Calculated properties

orthorhombic PtMg2H4 (space group No. 69) / GGA-PBEsol (remark: doubtful: it relaxed to a cell whose proportions differ from the given one's by over 8%) / atomic volume 8.8 Å³ per atom
NbGaF6 (space group R-3) / HSE / computed largest energy gap near the Fermi level 4.146 eV / computed energy separation between the highest filled and lowest empty states 4.146 eV
tetragonal InNi6V (space group No. 123) / r²SCAN / length of lattice vector a 3.610 Å / cell length c 7.177 Å
orthorhombic Co3Mo4 (space group No. 65), neutral molybdenum antisite on the cobalt site (Mo_Co), 28-atom supercell / r²SCAN / density of electronic states g(E) within roughly 0.4 eV on either side of the Fermi level 1.002 states/eV per atom
monoclinic Y2GeO5 (space group No. 15), silicon incorporated on the oxygen sublattice (Si_O) (site 5 of 5), 1 in every 20 substituted / BEEF-vdW (remark: doubtful: it includes the strain energy of another functional's geometry) / substitution energy E_sub 7.35 eV
tetragonal NiCoFe (space group No. 123) / GGA-PBEsol / density of electronic states g(E) within roughly 0.2 eV on either side of the Fermi level 1.069 states/eV per atom / spin polarization around the Fermi energy -45.87 % / shear modulus (VRH average) 99.31 GPa / Young's modulus E in the Hill approximation 257.1 GPa / elastic tensor component C11 385.8 GPa / elastic tensor component C12 62.67 GPa [observed: NiCoFe (alloy, Fm-3m): Young's modulus 174 GPa (isotropic average from single-crystal sound velocities); NiCoFe (Fm-3m): shear modulus 60 GPa (polycrystal)]
Sn3S4Se2, nanosheet / GGA-PBEsol / computed largest energy gap near the Fermi level 1.156 eV / computed energy separation between the highest filled and lowest empty states 1.156 eV
tetragonal AgZr4Hf (space group No. 123), neutral interstitial carbon atom (C_i), 24-atom supercell / HSE / density of electronic states g(E) within roughly 0.4 eV on either side of the Fermi level 0.734 states/eV per atom
hexagonal In3RuY3Ge2 (space group No. 189) / LDA / density of electronic states g(E) within roughly 0.2 eV on either side of the Fermi level 0.386 states/eV per atom
orthorhombic CuRu6Ta5 (space group No. 71), neutral interstitial hydrogen atom (H_i), 24-atom supercell / SOGGA / density of electronic states g(E) within roughly 0.4 eV on either side of the Fermi level 0.586 states/eV per atom
TeO2 (space group Ima2), (010) surface, 13.1 Å film / GGA-PBEsol / computed band gap 2.34 eV [observed: bulk TeO2 (amorphous): optical gap 3.37 eV]
GaTi2C MAX phase, vanadium incorporated on the titanium sublattice, 1 in every 16 substituted / r²SCAN+SOC / density of electronic states g(E) within roughly 0.4 eV on either side of the Fermi level 0.353 states/eV per atom
tetragonal AgAuCa6 (100) (space group No. 139), 13.0 Å thick / HSE / density of electronic states g(E) within roughly 0.2 eV on either side of the Fermi level 0.738 states/eV per atom
orthorhombic TiTe (space group No. 62) / LDA / atomic volume 20.4 Å³ per atom [observed: TiTe (P63/mmc): volume 20.34 Å³/atom (diffraction)]
cubic Au4YCa3 (space group No. 229) / BEEF-vdW / density of electronic states g(E) within roughly 0.4 eV on either side of the Fermi level 0.660 states/eV per atom
trigonal ZnCuOS (space group No. 156) / GGA-PBEsol / length of lattice vector a 3.317 Å / cell length c 5.943 Å / ρ_calc 5.189 g/cm^3 / mean nearest-neighbour (NN) spacing 2.034 Å / minimum distance between any two atoms 1.977 Å
monoclinic NbLa2LiO6 (010) (space group No. 14), 5.8 Å thick / HSE / computed lowest direct band-gap energy E_dir 4.731 eV
Mg3Zn18S9PTe11 (space group Cm) / r²SCAN / computed largest energy gap near the Fermi level 1.586 eV / computed energy separation between the highest filled and lowest empty states 0.000 eV
orthorhombic ScGa4InN6 (space group No. 25) / MACE-MPA-0 (machine-learned potential) / compression modulus 139 GPa
monoclinic Al3Cu7Ca2 (space group No. 10), neutral aluminum antisite on the copper site (Al_Cu) (site 1 of 5), 24-atom supercell, referenced to the pure elements / r²SCAN / formation energy -0.45 eV
RuAsO4 (space group I41md), N substituting for O (next to 2 As and 1 Ru), 1 in 16 / AM05 / density of electronic states g(E) within roughly 0.4 eV on either side of the Fermi level 0.393 states/eV per atom
FeCoPdNi (space group P4mm) / EAM (force field) / atomic volume 12.2 Å³ per atom
trigonal Pt2Se3Te (space group No. 156), neutral selenium antisite on the platinum site (Se_Pt) (site 3 of 4), 36-atom supercell, referenced to the pure elements / vdW-DF-cx (remark: doubtful: it includes the strain energy of another functional's geometry) / formation energy 1.18 eV
tetragonal In2Sb4O8BrCl (space group No. 139) / HSE12 (remark: doubtful: it includes the strain energy of another functional's geometry) / mixing enthalpy with respect to P4/mmm InSb2O4Br and P4/mmm InSb2O4Cl 1.781 meV/atom